Simulation summary

In the lab, SmFeGe2O7 (P21/c) shows a volume of 12.37 Å³/atom (300 K, diffraction). Calculations on SmFeGe2O7 (space group No. 14) with r²SCAN+U yield a volume of 12 Å³ per atom.
With r²SCAN, we obtain for GdTa4O12 (space group Pm) a volume of 14 Å³ per atom.
Calculations on Na3PuBr7 (space group No. 8) with r²SCAN+U yield a volume of 36 Å³ per atom.
With r²SCAN+rVV10, we obtain for BeICl (space group No. 12) a volume of 29 Å³ per atom.
With r²SCAN, we obtain for Ru2AlSi (space group No. 123) a volume of 13 Å³ per atom.
With r²SCAN, we obtain for PdAg4Au4 (space group No. 139) a volume of 17 Å³ per atom.
When Cs2CuBr4 (Pnma) is measured, the volume is 37.52 Å³/atom (diffraction). With r²SCAN+rVV10, we obtain for Cs2CuBr4 (space group No. 123) a volume of 41 Å³ per atom.
Calculations on YNbC2 (space group Pnma) with r²SCAN yield a volume of 14 Å³ per atom.
Calculations on C10H18BF3NO3PS (space group No. 2) with r²SCAN+rVV10 yield a volume of 9 Å³ per atom.
Calculations on Ti5Mn4 (space group No. 164) with r²SCAN yield a volume of 15 Å³ per atom.
Calculations on HfRhAl (space group No. 189) with r²SCAN yield a volume of 17 Å³ per atom.
Calculations on MnPoI6 (space group No. 162) with r²SCAN+U+rVV10 yield a volume of 41 Å³ per atom.